Computed values

(11-20)-oriented WZrC2 surface (P-6m2, no. 187), 9.1 Å film
functional: DFT (PBEsol)
work function: 3.42 eV

(010)-oriented Co4Rh surface (Immm, no. 71), 7.0 Å film
functional: DFT (PBEsol)
work function: 4.76 eV

(010)-oriented Ga2ZrScGe2 surface (Amm2, no. 38), 3.9 Å film
functional: DFT-LDA
work function: 4.00 eV

PdNiSi2 (Pmn21), (100) surface, 5.1 Å film
functional: DFT (PBEsol)
work function: 4.57 eV

(001)-oriented SnNiCu2 surface (Cmcm, no. 63), 8.7 Å film
functional: AM05
work function: 4.44 eV

NbN, (10-10) film, about 8 Å thick
functional: DFT (PBE)
work function: 3.57 eV

(100)-oriented tetragonal Fe2BaAs2 surface, 9.8 Å film
functional: r2SCAN+rVV10
remark: doubtful
work function: 3.79 eV
observed: Fe2BaAs2 (122-type iron arsenide, I4/mmm): work function = 1.8 eV ((001) face, photoemission spectroscopy)

(0001)-oriented hexagonal close-packed Zn surface, 4.9 Å film
functional: DFT (PBEsol)
work function: 4.53 eV
observed: work function = 4.4 eV (single crystal, (0001) face, photoemission)